Computed values

With DFT-r2SCAN, we obtain for rhombohedral Sc3BP4 (R3m, no. 160) a volume of 22 Å³/atom.

Calculations on orthorhombic CaZn2O3 (Immm, no. 71) (P = 20 GPa) with rigid-ion Morse (force field) yield a volume of 10 Å³/atom.

With DFT-PBEsol, we obtain for orthorhombic ScMo2AlIn3 (Fmm2, no. 42) a volume of 19 Å³/atom.

Calculations on PtAu5 (P-62m) with DFT-PBEsol yield a volume of 17 Å³/atom.

Calculations on cubic KNbN2 (Fd-3m, no. 227) with DFT-HSE06 yield a volume of 21 Å³/atom.

Calculations on orthorhombic CrMn3Ni2 (Amm2, no. 38) (P = 4 GPa) with DFT-PBEsol yield a volume of 10 Å³/atom.

With r2SCAN+D3(BJ), we obtain for Sr2Mg2SiGe (Pmc21) a volume of 25 Å³/atom.

Calculations on trigonal zinc antimonate (ZnSb2O6) (P-31m, no. 162) with PET-OMat-S (machine-learned potential) yield a volume of 12 Å³/atom. As measured, ZnSb2O6 (P42/mnm) has a volume of 11.19 Å³/atom (diffraction).